Computed values

- Na2TiO3 (Cmc21): DD-r2SCANH calculated E_gap 7.72 eV
- Ba₃MgSi₂O₈ (P-3m1): DFT-HSE06 calculated E_gap 6.58 eV
- TlAgHgTeSe (Pnma): DFT-HSE06 calculated E_gap 1.00 eV
- BiCdO₂I (Cmcm): DFT-HSE06 calculated E_gap 2.45 eV [observed: BiCdO2I (alloy, I4/mmm): band gap = 2.52 eV (nanostructure, optical absorption edge)]
- Au₃Ga₂Sn (P6₃/mmc): DFT-r2SCAN calculated E_gap 0.00 eV
- BaZn2AlP3 (P42/mmc): LAK calculated E_gap 0.11 eV
- Bi₄Th₃O₈S₄ (I4/mmm): r2SCAN+rVV10 calculated E_gap 1.10 eV
- Zr₈Au₄C₃ (R-3m): DFT-r2SCAN calculated E_gap 0.00 eV
- Hg₄O₂BrF (P-1): r2SCAN+D4 calculated E_gap 1.80 eV
- Han purple (BaCuSi₂O₆) (I4/mmm): DFT-HSE06 calculated E_gap 4.32 eV
- InGa2Al2As5 (C2): DFT-HSE06 calculated E_gap 1.81 eV
- dipotassium peroxide (K₂O₂) (Immm): r2SCAN+rVV10 calculated E_gap 2.62 eV